Computed values

[DFT (PBEsol)] AgBeSb in P63mc: density = 6.896 g/cm³, mean distance to the nearest neighbour = 2.461 Å, lattice constant a = 4.359 Å, lattice constant c = 6.984 Å, mean distance from the Ag site to its 14 nearest neighbours = 3.294 Å
[DFT (PBE)] Pb2STe in R-3m, #166: density = 7.690 g/cm³, mean distance to the nearest neighbour = 3.091 Å, lattice constant a = 4.440 Å, lattice constant c = 21.78 Å, mean distance from the Pb site to its 6 nearest neighbours = 3.145 Å
[DFT-LDA] InAlO3 in R32, +1.5% uniaxial strain along [1-100] (remark: doubtful): hole mass (harmonic mean over directions) = 1.628 m_e
[WC] CdGeSb2Te5 in P3m1 (remark: doubtful: the gap is so narrow that the bands may be crossed or inverted): calculated smallest direct gap = 0.319 eV
[r2SCAN meta-GGA] Ta2NbC3 in P-3m1, #164: energy of formation = -0.7 eV per atom
[PET-MAD-S 1.6+D3(BJ) (machine-learned potential)] V3Al3N8 in R-3m, #166, -4.5% biaxial strain in the (0001) plane, other dimensions held: energy relative to the unstrained cell = 70.30 meV/atom, mean in-plane stress, positive in tension = -29.01 GPa
[PBE+D3(BJ)] WSeS in P-3m1, #164, +2.4% uniaxial strain along [1-100]: mean electron mass = 0.43 electron masses
[PET-OMat-S (machine-learned potential)] NiPt2Co6Fe5 in P4mm, #99: shear modulus (Hill average) = 70.43 GPa, Young's modulus (Hill average) = 187.2 GPa, elastic constant C11 = 233.1 GPa, elastic constant C12 = 148.2 GPa, elastic constant C13 = 166.3 GPa, elastic constant C33 = 215.6 GPa
[SevenNet-l3i5 (machine-learned potential)] WTa3C4 in P-1, #2, C2/m order with 42% unlike pairs: volume = 11 Å³ per atom
[PBE+D3(BJ)] tetragonal BiOBr in P4/nmm, #129, +2.4% biaxial strain in the (001) plane: mean electron mass = 0.41 electron masses
[DFT-LDA] SnZrCl6 in P-31m, #162 (remark: doubtful: it includes the strain energy of another functional's geometry): energy of formation = -1.6 eV per atom
[DFT (PBE)] CaPbTi2O6 in Pmm2 (remark: doubtful: it includes the strain energy of another functional's geometry): energy of formation = -2.7 eV per atom
[r2SCAN meta-GGA] magnetite (Fe3O4), at 4 GPa: net moment = 0.6 μB per atom [lab value: Fe3O4 (Fd-3m) at ambient pressure: saturation moment per atom = 0.6 μB (0 K)]
[DFT (PBE)] CdPbS2 in P4/mmm, #123, at 6 GPa: lattice constant a = 3.962 Å, lattice constant c = 5.596 Å, density = 7.253 g/cm³, mean distance to the nearest neighbour = 2.798 Å, shortest distance from Cd to its first shell of neighbours = 2.798 Å, longest distance from Cd to its first shell of neighbours = 2.802 Å
[DFT (PBEsol)] WTiSi4 in Amm2, #38, -2.4% biaxial strain in the (001) plane: density of states within about 0.2 eV of the Fermi level = 0.578 states/eV per atom, mean in-plane stress, positive in tension = -6.513 GPa
[DFT (PBE)] AlNiCu2 in F-43m, #216, on the lattice of Cu2NiSn: mean distance to the nearest neighbour = 2.629 Å, mean distance from the Al site to its 8 nearest neighbours = 2.629 Å
[DFT-LDA] Ta3WN4 in P-3m1, #164: density = 15.73 g/cm³, mean distance to the nearest neighbour = 2.190 Å, lattice constant a = 2.880 Å, lattice constant c = 11.51 Å, mean distance from the Ta site to its 6 nearest neighbours = 2.199 Å
[DFT (PBEsol)] Ir3Co7 in P3m1, +0.5% biaxial strain in the (0001) plane: density of states within about 0.2 eV of the Fermi level = 1.062 states/eV per atom, spin polarisation near the Fermi level = -19.76 %, largest spin moment on one atom = 1.645 μB, energy relative to the unstrained cell = 1.056 meV/atom, mean in-plane stress, positive in tension = 2.946 GPa
[PBE+U] Cr2BiCo3O8 in R-3m: lattice constant a = 6.105 Å, lattice constant c = 15.54 Å
[r2SCAN meta-GGA] B1 HfN: density of states within about 0.2 eV of the Fermi level = 0.298 states/eV per atom, mean Fermi velocity = 11.13 10⁵ m/s, shear modulus (Hill average) = 166.9 GPa, Young's modulus (Hill average) = 418.7 GPa, elastic constant C11 = 613.4 GPa, elastic constant C12 = 118.6 GPa [lab value: shear modulus = 202 GPa (cubic), Young's modulus = 420 GPa (ceramic, 298 K, stoichiometric, porosity unknown), C11 = 679 GPa (295 K, neutron scattering), C12 = 119 GPa (rock salt)]
[GW (G₀W₀@PBE)] NiHfSi in F-43m, #216, -1.5% biaxial strain in the (001) plane: calculated smallest direct gap = 1.762 eV
[DFT (PBEsol)] Sn3Ge5 in P3m1, #156, -1% biaxial strain in the (0001) plane: volume = 27 Å³ per atom
[PBEsol+U] TiGeSi2O8 in P3m1, at 15 GPa: mean electron mass = 0.87 electron masses
[optB88-vdW] ilmenite-type SnMgO3: mean electron mass = 0.30 electron masses
[GFN1-xTB (tight binding)] AlGaInP3 in Imm2, #44: volume = 23 Å³ per atom
[PBE+U] CaMn3Sn4O12 in Im-3: largest spin moment on one atom = 4.620 μB
[MACE-MPA-0 (machine-learned potential)] AlScY2N4 in R3m, #160: shear modulus (Hill average) = 104.9 GPa, Young's modulus (Hill average) = 264.7 GPa, elastic constant C11 = 333.0 GPa, elastic constant C12 = 131.2 GPa, elastic constant C13 = 90.14 GPa, elastic constant C33 = 374.9 GPa
[r2SCAN meta-GGA] RhMnLiF6 in P42nm, #102: net moment = 0.6 μB per atom
[DFT (PBE)] CrSr3N3 in P63/m, #176, at 5 GPa: density of states within about 0.4 eV of the Fermi level = 0.298 states/eV per atom
[DFT (PBEsol)] Pd3Ni4Ge4Si in I4mm, -1% biaxial strain in the (001) plane: density of states within about 0.4 eV of the Fermi level = 0.413 states/eV per atom, energy relative to the unstrained cell = 2.196 meV/atom, mean in-plane stress, positive in tension = -2.524 GPa
[HSE06@PBE] Bi2SrTe4, sheet: ionization potential = 5.9 eV
[r2SCAN meta-GGA] NbW3Ta2C6 in Cm, #8: volume = 11 Å³ per atom